{"compound": "K3Sc(BO3)2", "space_group": "P-3m1", "method": "r2SCAN0", "calculated E_gap [eV]": 5.50}
{"compound": "VO", "space_group": "Pmmn", "method": "HSE06 hybrid DFT", "calculated E_gap [eV]": 3.31}
{"compound": "SrZnO2", "space_group": "Pnma", "experiment": "SrZnO2 (Pnma): band gap 3.95 eV (nanostructure, optical absorption edge)", "method": "HSE06 hybrid DFT", "calculated E_gap [eV]": 3.90}
{"compound": "aeschynite-type CaTa2O6", "experiment": "CaTa2O6 (phase not stated): band gap 4.0 eV", "method": "G0W0 with spin-orbit coupling", "calculated E_gap [eV]": 5.52}
{"compound": "CrVO4-type InPO4", "experiment": "band gap 4.5 eV (orthorhombic)", "method": "HSE06 hybrid DFT", "calculated E_gap [eV]": 4.48}
{"compound": "Ca3Al2O6", "space_group": "R-3c", "method": "HSE06 hybrid DFT", "calculated E_gap [eV]": 5.14}
{"compound": "Sc5Ru3", "space_group": "P63/mcm", "method": "DFT (PBEsol)", "calculated E_gap [eV]": 0.00}
{"compound": "K2SiN2", "space_group": "Ibam", "method": "HSE06 hybrid DFT", "calculated E_gap [eV]": 3.23}
{"compound": "ZnGa2GeN4", "space_group": "Pmn21", "experiment": "ZnGa2GeN4 (alloy, P63mc): band gap 3.02 eV", "method": "HSE06 hybrid DFT", "calculated E_gap [eV]": 3.23}
{"compound": "tetragonal TlS", "space_group": "I4/mcm", "experiment": "band gap 0.9 eV", "method": "HSE06 hybrid DFT", "calculated E_gap [eV]": 1.07}
{"compound": "Hf3Co8Ga", "space_group": "R3m", "method": "r2SCAN meta-GGA", "calculated E_gap [eV]": 0.00}
{"compound": "A15 Nb3Sn", "experiment": "band gap 0 eV (A15, a metal, no gap)", "method": "r2SCAN meta-GGA", "calculated E_gap [eV]": 0.00}
{"compound": "Pt6ZnIn", "space_group": "P4/mmm", "method": "r2SCAN meta-GGA", "calculated E_gap [eV]": 0.00}
{"compound": "BaGe3O4", "space_group": "P-62c", "method": "HSE06 hybrid DFT", "calculated E_gap [eV]": 3.09}
{"compound": "alpha-B2O3", "space_group": "P3121", "experiment": "band gap 9.0 eV (α, hexagonal)", "method": "HSE06 hybrid DFT", "calculated E_gap [eV]": 8.46}
{"compound": "chalcopyrite ZnSiAs2", "space_group": "I-42d", "experiment": "band gap 1.7 eV (chalcopyrite, 300 K, direct)", "method": "DD-RSH-CAM with spin-orbit coupling", "calculated E_gap [eV]": 1.69}
{"compound": "K2In2Te3", "space_group": "C2/m", "method": "DD-RSH-CAM with spin-orbit coupling", "calculated E_gap [eV]": 1.98}
{"compound": "malayaite (CaSnSiO5)", "method": "DD-RSH-CAM with spin-orbit coupling", "calculated E_gap [eV]": 7.25}
{"compound": "KEuMo2O8", "space_group": "P-1", "method": "HSE06 hybrid DFT", "calculated E_gap [eV]": 2.95}
{"compound": "Sc2SnTe4", "space_group": "C2/m", "method": "HSE06 hybrid DFT", "calculated E_gap [eV]": 1.24}
{"compound": "Sr4SeS3", "space_group": "C2/m", "method": "an optimally tuned hybrid with spin-orbit coupling", "calculated E_gap [eV]": 4.11}
{"compound": "Nd11Ru4In9", "space_group": "Cmmm", "method": "r2SCAN meta-GGA", "remark": "4f levels left out", "calculated E_gap [eV]": 0.00}
{"compound": "Ta4FeGa", "space_group": "P4/mcc", "method": "r2SCAN meta-GGA", "calculated E_gap [eV]": 0.00}
{"compound": "Mg4TeSe2S", "space_group": "Pmn21", "method": "r2SCANh", "calculated E_gap [eV]": 3.89}
{"compound": "SrZn2O3", "space_group": "Immm", "method": "DD-r2SCANH with spin-orbit coupling", "calculated E_gap [eV]": 3.99}
{"compound": "orthorhombic PdS2", "experiment": "band gap 0.7 eV", "method": "TASK", "calculated E_gap [eV]": 0.19}
{"compound": "AgCuZnSnTe4", "space_group": "I-4", "method": "HSE06 hybrid DFT", "calculated E_gap [eV]": 0.92}
{"compound": "La5IrSe4", "space_group": "I4/m", "method": "r2SCAN meta-GGA", "calculated E_gap [eV]": 0.00}
{"compound": "ZnFeGaO4", "space_group": "Imma", "method": "r2SCAN meta-GGA", "calculated E_gap [eV]": 1.35}
{"compound": "Cu2BeSiTe4", "space_group": "I-4", "method": "HSE06+D3", "calculated E_gap [eV]": 1.48}
{"compound": "Cr2UO6", "space_group": "P-31m", "method": "HSE06 hybrid DFT", "calculated E_gap [eV]": 2.74}
{"compound": "Y3BiO7", "space_group": "Cmcm", "method": "HSE06 hybrid DFT", "calculated E_gap [eV]": 3.10}